{"formula": "WGeSi", "sg": "C2/m, #12", "case": "Sb atom occupying a Ge lattice site, 1 in 12", "xc": "r²SCAN", "density of states within about 0.4 eV of the Fermi energy [states/eV per atom]": 0.169}
{"formula": "Co2NiSn2S2", "sg": "C2/m", "xc": "GGA-PBEsol", "density of states within about 0.4 eV of the Fermi energy [states/eV per atom]": 0.665, "spin polarisation near the Fermi level [%]": 0.23, "highest spin moment of any atom [Bohr magnetons]": 0.064, "ΔE_mix vs. R-3m Ni₃Sn₂S₂ and R-3m Co₃Sn₂S₂ [meV per atom]": 16.25}
{"formula": "NbSiAs", "sg": "P4/nmm, #129", "xc": "GGA-PBE", "density of states within about 0.4 eV of the Fermi energy [states/eV per atom]": 0.243}
{"formula": "Mg₃PdCu₈", "sg": "P-4m2, #115", "case": "neutral Cu monovacancy (12-fold site), 24-atom cell", "xc": "GGA-PBE", "density of states within about 0.4 eV of the Fermi energy [states/eV per atom]": 0.337}
{"formula": "Hf₂CN", "sg": "P-3m1, #164", "case": "neutral N antisite on the C site, 36-atom cell", "xc": "GGA-PBEsol", "density of states within about 0.4 eV of the Fermi energy [states/eV per atom]": 0.284}
{"formula": "W₂MoGe₂Si₄", "sg": "Fmm2, #42", "case": "vanadium atom occupying a W lattice site (next to 2 Ge and 8 Si), 1 in 6", "xc": "r²SCAN", "density of states within about 0.4 eV of the Fermi energy [states/eV per atom]": 0.209}
{"formula": "ZrAg₅Sn₂", "sg": "Pmm2, #25", "case": "Bi atom occupying a Sn lattice site (site 1 of 2), 1 in 8", "xc": "LDA", "density of states within about 0.4 eV of the Fermi energy [states/eV per atom]": 0.436}
{"formula": "Hf₃Co₂RuB₃", "sg": "Amm2, #38", "xc": "GGA-PBEsol", "remark": "doubtful: the average over energy may be far from the value at the Fermi level itself, and can even change the other way", "density of states within about 0.4 eV of the Fermi energy [states/eV per atom]": 0.400}
{"formula": "TaPbS₂", "sg": "P6₃/mmc, #194", "case": "neutral S monovacancy, 32-atom cell", "xc": "r²SCAN", "remark": "doubtful", "density of states within about 0.4 eV of the Fermi energy [states/eV per atom]": 0.316}
{"formula": "Si₄Ge₃C", "sg": "P-43m, #215", "xc": "PBE+D3(BJ)", "density of states within about 0.4 eV of the Fermi energy [states/eV per atom]": 0.089}
{"formula": "MnTe₂", "sg": "Pa-3, #205", "xc": "LDA", "density of states within about 0.4 eV of the Fermi energy [states/eV per atom]": 0.913, "spin polarisation near the Fermi level [%]": -81.93, "highest spin moment of any atom [Bohr magnetons]": 1.093, "measured": "ordered moment 4.28 μB (for Mn, at 4 K)"}
{"formula": "rock-salt ScP", "sg": "Fm-3m", "xc": "GGA-PBEsol", "density of states within about 0.4 eV of the Fermi energy [states/eV per atom]": 0.146}